| formula | space group | system | theory | remark | result | experimental value |
|---|---|---|---|---|---|---|
| As2Te2Se | P21/c | - | HSE06 | - | theoretical band gap 1.7 eV | As2Te2Se (amorphous): optical gap 0.89 eV (optical absorption edge) |
| CuPN2 | I-42d | - | r²SCAN | - | electronic permittivity by r2SCAN 6.07 | - |
| zinc-blende BiIn | - | - | r²SCAN with spin-orbit coupling | - | inversion energy by r2SCAN (negative if inverted) -2.12 eV | - |
| ZnO (zinc oxide) | - | - | HSE06 | - | theoretical band gap 2.5 eV | band gap 3.4 eV |
| AlTi4Se4S4 | F-43m | - | HSE06 | - | theoretical band gap 1.1 eV | - |
| SrAuP (strontium gold phosphide) | P63/mmc | - | r²SCAN+rVV10 | - | volume 23 Å³/atom | - |
| BaSn3S4 (barium tin sulfide) | Pm | - | the RPA on formation and cohesion (on r²SCAN's orbitals) | from white Sn | formation energy by the RPA -1.00 eV per atom | - |
| La2RhSi3 (lanthanum rhodium silicide) | P6/mmm | - | r²SCAN | - | density 5.93 g/cm³; energy above competing phases -60 meV/atom; cohesive energy 5.54 eV/atom; states at Fermi level 0.35 per eV per atom | - |
| Li3TbTe3 (lithium terbium telluride) | R-3 | - | r²SCAN+rVV10 | - | shear modulus 19 GPa; Young's modulus 47 GPa | - |
| KScTe2 (potassium scandium telluride) | R-3m | - | r²SCAN | - | relative energy of the chalcopyrite form 187 meV per atom | - |
| Sc4C3 | I-43d | - | r²SCAN | - | formation energy -0.6 eV/atom | - |
| Bi2O5 (bismuth oxide) | C2/c | - | r²SCAN | - | magnetic moment 0.0 μB/atom | - |
| Tl6TeO12 | R-3 | - | r²SCAN | - | volume 14 Å³/atom | volume 13.32 Å³/atom (diffraction) |
| BaSi6ON8 | Imm2 | - | HSE06 | - | theoretical band gap 5.6 eV | - |
| NiAs-type MnSe | - | (20-23) face | r²SCAN | - | surface energy 0.6 J/m2 | - |
| Mn3Co4Ge (manganese cobalt germanide) | I4/mmm | - | r²SCAN+DMFT at 600 K with a fixed double counting | - | magnetic ions' share of the states at the poorer edge of the gap by DMFT, taken as 0 if there is no gap or a wide band sets it 0.00 % | - |